Calculated properties

r2SCAN meta-GGA run on AlZnNi2 (P4/mmm) finished: shear modulus = 59 GPa, Young's modulus = 160 GPa
r2SCAN+rVV10 run on iron(III) tantalate (FeTaO4) (P2/c) finished: density = 7.61 g/cm³, energy above competing phases = 62 meV/atom, cohesive energy = 6.60 eV/atom
r2SCAN+rVV10 run on MgPdBr6 (Pnn2) (remark: no self-trapped carrier was found) finished: hole self-trapping energy = 0.00 eV
HSEsol run on AlBaNaP2 (Cmme) finished: formation energy = -0.9 eV per atom
HSE06 hybrid DFT run on MoTlCl6 (Cm) finished: formation energy = -1.0 eV per atom
r2SCAN meta-GGA run on Ga2Ir4TmB (P2/m) finished: volume = 14 Å³ per atom
HSE06 hybrid DFT run on K2PdBr4 (P4/mmm) finished: theoretical band gap = 2.5 eV; vs experimental value: optical gap = 1.82 eV (single crystal, 8 K, optical absorption)
HSE06 hybrid DFT run on Ba4S3Cl2 (Cmcm) finished: theoretical band gap = 3.2 eV